First-principles data

* GdGa₃O₆ (#146), uniaxial strain ε = -2.4% along [0001]: PET-OMat-S (machine-learned potential) (remark: without LO-TO splitting) highest zone-center phonon 645 cm-1
* CuCoP (F-43m): GGA-PBEsol (remark: without LO-TO splitting) highest zone-center phonon 364 cm-1
* Nb2RuNiSn2 (I-42d): GGA-PBEsol (remark: without LO-TO splitting) highest zone-center phonon 249 cm-1
* ordered Ag₂PtIn₀.₅Al₀.₅ (#187): PET-OMAD-S (machine-learned potential) (remark: without LO-TO splitting) highest zone-center phonon 261 cm-1
* As₄Se₃ (#166), at a pressure of 3 GPa: vdW-DF3-opt1 (remark: without LO-TO splitting) highest zone-center phonon 263 cm-1
* PdAl₂ (#225), (001) biaxial strain, ε = +1.2%: HSE (remark: without LO-TO splitting) highest zone-center phonon 289 cm-1
* α-Sb₂Te₃, +1.6% uniaxial deformation along [11̄00], cell otherwise fixed: r²SCAN+D3(BJ) (remark: without LO-TO splitting) highest zone-center phonon 170 cm-1 [experiment: unstrained Sb2Te3 (rhombohedral layered tetradymite type, R-3m): highest zone-centre phonon = 165.3 cm⁻¹ (single crystal, 300 K, Raman spectroscopy)]
* ZrSe₂I₂ (#12): HSE06+D3 (remark: without LO-TO splitting) highest zone-center phonon 333 cm-1
* GeSi5 (Imm2): GGA-PBEsol (remark: without LO-TO splitting) highest zone-center phonon 499 cm-1
* LuAuOSe (#67): HSE (remark: without LO-TO splitting) highest zone-center phonon 515 cm-1
* EuRhGa (#129): HSE (remark: without LO-TO splitting) highest zone-center phonon 229 cm-1
* Sr₂Ir₂GaGe (#99): HSE (remark: without LO-TO splitting) highest zone-center phonon 235 cm-1
* CsO4Br (F-43m): GGA-PBEsol (remark: doubtful: two programs disagree under PBEsol; without LO-TO splitting) highest zone-center phonon 848 cm-1
* RbZn₂BO₃Cl₂ (#155), at a pressure of 6 GPa: r²SCAN (remark: without LO-TO splitting) highest zone-center phonon 1293 cm-1
* HgZrF₆ (#148): r²SCAN (remark: doubtful: it relaxed to a cell whose proportions differ from the given one's by over 8%; without LO-TO splitting) highest zone-center phonon 607 cm-1
* cubic CdO2 (Pa-3), -3.6% biaxial strain in the (110) plane: GGA-PBEsol (remark: without LO-TO splitting) highest zone-center phonon 877 cm-1
* Ca2BiNbO6 (C2/m): GGA-PBEsol (remark: without LO-TO splitting) highest zone-center phonon 728 cm-1
* Zr₅Pt₃ (#115): PET-MAD-S 1.6 (machine-learned potential) (remark: without LO-TO splitting) highest zone-center phonon 259 cm-1
* SrNi₂Si₂N (#139), +3% uniaxial deformation along [100], cell otherwise fixed: GGA-PBEsol (remark: without LO-TO splitting) highest zone-center phonon 917 cm-1
* Ni₃CuSn₂ (#191): GGA-PBEsol (remark: without LO-TO splitting) highest zone-center phonon 282 cm-1
* Y₄Rh₄PbSi₃ (#107): r²SCAN (remark: without LO-TO splitting) highest zone-center phonon 323 cm-1
* Na₂TlInBr₄ (#10), uniaxial strain ε = +1.5% along [100]: HSE (remark: without LO-TO splitting) highest zone-center phonon 141 cm-1
* Nb₂PtAl₃ (#65): GGA-PBEsol (remark: without LO-TO splitting) highest zone-center phonon 340 cm-1
* MnAl (#221): GGA-PBEsol (remark: without LO-TO splitting) highest zone-center phonon 346 cm-1